perovskite barium metastannate by r²SCAN (remark: without LO-TO splitting) => highest-frequency Γ mode without LO–TO splitting 615 cm^-1; vs expt.: highest zone-centre phonon 723 cm⁻¹ (cubic perovskite, single crystal, LO3 mode, flux-grown, far-IR spectroscopy)
HgMo3Te2Se4 [P-6m2, no. 187] by r2SCAN+rVV10 (remark: without LO-TO splitting) => highest-frequency Γ mode without LO–TO splitting 346 cm^-1
lead sulphide (PbS) [Cmcm, no. 63] by GGA-PBEsol (remark: without LO-TO splitting) => highest-frequency Γ mode without LO–TO splitting 208 cm^-1; vs expt.: PbS (Fm-3m): highest zone-centre phonon 65.04 cm⁻¹ (300 K, zone-centre TO phonon)
sodium hexafluorohafnate(IV) (Na2HfF6) [P21/c, no. 14] by r²SCAN (remark: without LO-TO splitting) => highest-frequency Γ mode without LO–TO splitting 563 cm^-1
potassium molybdate(VI) (K2MoO4) [C2/m, no. 12] by r2SCAN+rVV10 (remark: without LO-TO splitting) => highest-frequency Γ mode without LO–TO splitting 914 cm^-1
3R-WS2 [R3m] by r2SCAN+rVV10 (remark: without LO-TO splitting) => highest-frequency Γ mode without LO–TO splitting 438 cm^-1; vs expt.: WS2 (P63/mmc): highest zone-centre phonon 438 cm⁻¹ (at 300 K, by infrared reflectance, on a pressed pellet)
NaLi(NO3)2 [P21/c, no. 14] by r²SCAN (remark: without LO-TO splitting) => highest-frequency Γ mode without LO–TO splitting 1481 cm^-1
antimony orthophosphate (SbPO4) [P21/m, no. 11] by HSE (remark: without LO-TO splitting) => highest-frequency Γ mode without LO–TO splitting 1124 cm^-1; vs expt.: highest zone-centre phonon 1053 cm⁻¹ (monoclinic layered, powder, 300 K, Raman scattering)
Na2SO3 [P-3] by r²SCAN (remark: without LO-TO splitting) => highest-frequency Γ mode without LO–TO splitting 979 cm^-1
HgCd(SeCN)4 [I-4, no. 82] by r²SCAN (remark: without LO-TO splitting) => highest-frequency Γ mode without LO–TO splitting 2197 cm^-1
NaLiI2 [Pmc21, no. 26] by r2SCAN+rVV10 (remark: without LO-TO splitting) => highest-frequency Γ mode without LO–TO splitting 302 cm^-1
Na2Ti5O11 [C2/m, no. 12] by r²SCAN (remark: without LO-TO splitting) => highest-frequency Γ mode without LO–TO splitting 977 cm^-1
Na5LuW4O16 [C2/m] by r²SCAN (remark: without LO-TO splitting) => highest-frequency Γ mode without LO–TO splitting 993 cm^-1; vs expt.: Na5LuW4O16 (I41/a): highest zone-centre phonon 935 cm⁻¹ (powder, ATR-FTIR)
Zr2VO5(PO4) [Aem2] by GGA-PBEsol (remark: without LO-TO splitting) => highest-frequency Γ mode without LO–TO splitting 1197 cm^-1
BaAlH5 [Pna21, no. 33] by r²SCAN (remark: without LO-TO splitting) => highest-frequency Γ mode without LO–TO splitting 1744 cm^-1
calcium fluoride hydride (CaHF) [F-43m, no. 216] by r²SCAN (remark: without LO-TO splitting) => highest-frequency Γ mode without LO–TO splitting 922 cm^-1
ZnBe2Cl6 [Ibam, no. 72] by r2SCAN+rVV10 (remark: without LO-TO splitting) => highest-frequency Γ mode without LO–TO splitting 671 cm^-1
K4GeSe4 [P-43n, no. 218] by r2SCAN+rVV10 (remark: without LO-TO splitting) => highest-frequency Γ mode without LO–TO splitting 290 cm^-1
sodium trifluoroberyllate (NaBeF3) [C2/c, no. 15] by r2SCAN+rVV10 (remark: without LO-TO splitting) => highest-frequency Γ mode without LO–TO splitting 978 cm^-1
K2Na(BF4)3 [C2, no. 5] by r2SCAN+rVV10 (remark: without LO-TO splitting) => highest-frequency Γ mode without LO–TO splitting 1151 cm^-1
Zn2GeSiSb4 [I-4, no. 82] by r2SCAN+rVV10 (remark: without LO-TO splitting) => highest-frequency Γ mode without LO–TO splitting 337 cm^-1
AgVO3 [R3c] by r²SCAN (remark: without LO-TO splitting) => highest-frequency Γ mode without LO–TO splitting 886 cm^-1; vs expt.: AgVO3 (C2/c): highest zone-centre phonon 930 cm⁻¹ (powder, ATR-FTIR)
BaCu2Te2 [Pnma] by r²SCAN (remark: without LO-TO splitting) => highest-frequency Γ mode without LO–TO splitting 165 cm^-1
FrLaO2 [P4/nmm, no. 129] by HSE (remark: without LO-TO splitting) => highest-frequency Γ mode without LO–TO splitting 584 cm^-1